DFT-r2SCAN predicts that IrCu2 (P-3m1) has an average volume per atom of 12.7 A^3/atom.
PET-OMAD-S+D3(BJ) (machine-learned potential) predicts that Co4GeSi3 (R3) has an average volume per atom of 10.5 A^3/atom.
MACE-MPA-0 (machine-learned potential) predicts that ordered Sn0.125Si0.875 (P3m1, trigonal) (+2.4% uniaxial strain along [0001]) has an average volume per atom of 22.5 A^3/atom.
PET-OMAD-S (machine-learned potential) gives TiWO5 (Pmn21, orthorhombic) (-2.4% biaxial strain in the (001) plane) an average volume per atom of 12.7 A^3/atom.
r²SCAN+D3(BJ) predicts that Al3As2Sb (Imm2, orthorhombic) (+1% biaxial strain in the (001) plane) has an average volume per atom of 24.8 A^3/atom.
DFT (LDA) gives rock-salt silver chloride an average volume per atom of 19.2 A^3/atom. In experiments on AgCl (Fm-3m), the volume is 21.33 Å³/atom (diffraction).
DFT-PBEsol predicts that ZrAgSi2 (P4/nmm) has an average volume per atom of 16.5 A^3/atom.
DFT (LDA) gives YScTa2O8 (P2, monoclinic) (+1.5% biaxial strain in the (001) plane) an average volume per atom of 11.4 A^3/atom.
GFN1-xTB (tight binding) predicts that Ga7P6As (Imm2, orthorhombic) (-1% uniaxial strain along [100]) has an average volume per atom of 22.6 A^3/atom.
DFT-PBE gives face-centered cubic platinum (at 5 GPa) an average volume per atom of 15.2 A^3/atom. When Pt (Fm-3m) at ambient pressure is measured, the volume is 15.09 Å³/atom (diffraction).
MACE-MPA-0 (machine-learned potential) gives Ru2GaP (P21, monoclinic) an average volume per atom of 13.8 A^3/atom.
DFT-PBE gives ilmenite-type MnGeO3 (R-3) an average volume per atom of 10.8 A^3/atom. In the lab, MnGeO3 (Pbca) shows a volume of 12.20 Å³/atom (diffraction).
DFT-r2SCAN gives AlGaNP (Pm, monoclinic) an average volume per atom of 15.3 A^3/atom.
GFN1-xTB (tight binding) gives CuAu-ordered Ga2PAs (P-4m2) (+0.8% biaxial strain in the (001) plane) an average volume per atom of 23.3 A^3/atom.
PET-MAD-S 1.6 (machine-learned potential) predicts that Ni4MgGa (P-6m2, hexagonal) (at 10 GPa) has an average volume per atom of 11.1 A^3/atom.
MACE-MPA-0 (machine-learned potential) predicts that Au4Zn (R-3m, rhombohedral) (+2.4% biaxial strain in the (0001) plane) has an average volume per atom of 17.8 A^3/atom.